Simulation summary

HSE06 predicts that defect chalcopyrite CdAl$_{2}$S$_{4}$ has a theoretical minimum direct energy gap of 4.00 eV and a theoretical fundamental gap including spin–orbit effects of 3.94 eV. As measured, CdAl2S4 (I-4) has a band gap of 4.2 eV (tetragonal, approximate) and a band gap of 3.94 eV (single crystal, 85 K, transmittance and reflectance).

HSE06 gives MgSnF$_{6}$ (#148) a theoretical minimum direct energy gap of 7.80 eV, a theoretical fundamental gap including spin–orbit effects of 7.79 eV and a theoretical minimum direct band gap with spin-orbit coupling of 7.79 eV.

HSE06 gives Li$_{4}$FeAlO$_{6}$ (#5) a theoretical minimum direct energy gap of 2.86 eV.

HSE06 gives RaAl(BO$_{3}$)F$_{2}$ (#190) a theoretical minimum direct energy gap of 7.86 eV, a theoretical fundamental gap including spin–orbit effects of 7.70 eV and a theoretical minimum direct band gap with spin-orbit coupling of 7.80 eV.

r2SCAN+rVV10 predicts that KTeI$_{3}$ (#1) has a theoretical minimum direct energy gap of 1.78 eV and a theoretical fundamental gap including spin–orbit effects of 1.46 eV.

r2SCAN gives Cu$_{2}$RhTeO$_{6}$ (#2) a theoretical minimum direct energy gap of 0.33 eV and a theoretical fundamental gap including spin–orbit effects of 0.32 eV.

r2SCAN gives Y4Se7S (P1) a theoretical minimum direct energy gap of 1.24 eV.

HSE06 predicts that Ga$_{4}$SnS$_{7}$ (#31) has a theoretical minimum direct energy gap of 3.64 eV, a theoretical fundamental gap including spin–orbit effects of 3.55 eV and a theoretical minimum direct band gap with spin-orbit coupling of 3.61 eV. As measured, Ga4SnS7 (Pc) has a band gap of 3.1 eV.

HSE06 predicts that PaNI (R-3m) has a theoretical minimum direct energy gap of 0.75 eV.

HSE06 gives Rb$_{2}$PrSmSe$_{4}$ (#10) (remark: 4f levels left out) a theoretical minimum direct energy gap of 2.64 eV.

HSE06 predicts that SrCa2Se3 (P-3m1) has a theoretical minimum direct energy gap of 3.86 eV, a theoretical fundamental gap including spin–orbit effects of 2.83 eV and a theoretical minimum direct band gap with spin-orbit coupling of 3.74 eV.

HSE06 predicts that PdSO$_{3}$ (#12) has a theoretical minimum direct energy gap of 2.28 eV and a theoretical fundamental gap including spin–orbit effects of 2.27 eV.